{"compound": "BaBrI", "space_group": "Pnma", "method": "r²SCAN+rVV10", "remark": "without LO-TO splitting", "highest Γ-point phonon frequency [cm-1]": 127}
{"compound": "AsNaS2", "space_group": "C2/c", "method": "PBEsol", "remark": "without LO-TO splitting", "highest Γ-point phonon frequency [cm-1]": 353}
{"compound": "C3Lu2N6", "space_group": "R-3c", "method": "r2SCAN", "remark": "without LO-TO splitting", "highest Γ-point phonon frequency [cm-1]": 2274, "experiment": "highest zone-centre phonon 2080 cm⁻¹ (infrared)"}
{"compound": "SbAsO3", "space_group": "P21/c", "method": "r²SCAN+rVV10", "remark": "without LO-TO splitting", "highest Γ-point phonon frequency [cm-1]": 878}
{"compound": "Li2SO4", "space_group": "P63/m", "method": "r²SCAN+rVV10", "remark": "without LO-TO splitting", "highest Γ-point phonon frequency [cm-1]": 1195, "experiment": "Li2SO4 (P21/c): highest zone-centre phonon 1194 cm⁻¹ (Raman)"}
{"compound": "BiBrCl5Li3", "space_group": "P1", "method": "r2SCAN", "remark": "without LO-TO splitting", "highest Γ-point phonon frequency [cm-1]": 287}
{"compound": "GeNiS", "space_group": "R3", "method": "r2SCAN", "remark": "without LO-TO splitting", "highest Γ-point phonon frequency [cm-1]": 379}
{"compound": "Na2PtS2", "space_group": "Cmc2_1", "method": "r²SCAN+rVV10", "remark": "without LO-TO splitting", "highest Γ-point phonon frequency [cm-1]": 361}
{"compound": "Li2PdS2", "space_group": "Immm", "method": "r²SCAN+rVV10", "remark": "without LO-TO splitting", "highest Γ-point phonon frequency [cm-1]": 483}
{"compound": "Cl7K3Mg2", "space_group": "I4/mmm", "method": "r²SCAN+rVV10", "remark": "without LO-TO splitting", "highest Γ-point phonon frequency [cm-1]": 315}
{"compound": "CsF4La", "space_group": "P4/mmm", "method": "r2SCAN", "remark": "without LO-TO splitting", "highest Γ-point phonon frequency [cm-1]": 367}
{"compound": "MgNb2O9Pb3", "space_group": "P-3m1", "method": "r2SCAN", "remark": "without LO-TO splitting", "highest Γ-point phonon frequency [cm-1]": 827}